crystal	symmetry	theory	result	experimental value
Ag2 Ba1 F6 Pd1	C2/m	r2SCAN	electrons per atom (filled shells, Ag 4d) 9.9; band centre from the valence band top (filled shells, Ag 4d) -1.35 eV; electrons per atom (filled shells, Ba 5p) 5.9; band centre from the valence band top (filled shells, Ba 5p) -11.00 eV; electrons per atom (filled shells, Pd 4d) 8.4; band centre from the valence band top (filled shells, Pd 4d) -1.75 eV	-
Au1 C1 La2 Mn1	P4/mmm	r2SCAN	states at Fermi level with spin-orbit coupling 0.58 per eV per atom	-
H15 Pa4	I-43d	r2SCAN	nearest neighbours (H–H) 2.14 Å; nearest neighbours (Pa–H) 2.22 Å	-
Ni1 W4 Zr9	P63/mmc	r2SCAN	width of hyperbolic range 0.00 eV; mean interband ε2 from 800 to 2500 nm 55	-
C4 Hf1 Sc2 Ta1	P2/m	r2SCAN	colour CIELAB (L*) 71; colour CIELAB (a*) 2; colour CIELAB (b*) 3; colour CIELAB (C*) 4	-
Y3Mg3NiPt2	P-62m	r2SCAN	states at the Fermi level per eV per atom of its element (Y 4d) 1.32; states at the Fermi level per eV per atom of its element (Ni 3d) 0.56; states at the Fermi level per eV per atom of its element (Pt 5d) 0.17	-
As2 Cr1 Cs1 O8	C2/m	r2SCAN+U	hole mass (along b) 1.5 m_e; hole mass (at 3° from a) 12 m_e; hole mass (at 3° from the normal to the ab plane) 39 m_e	-
I1 O3 Rb1	R3m	HSE06	calculated band gap 3.97 eV	band gap = 4.0 eV (powder)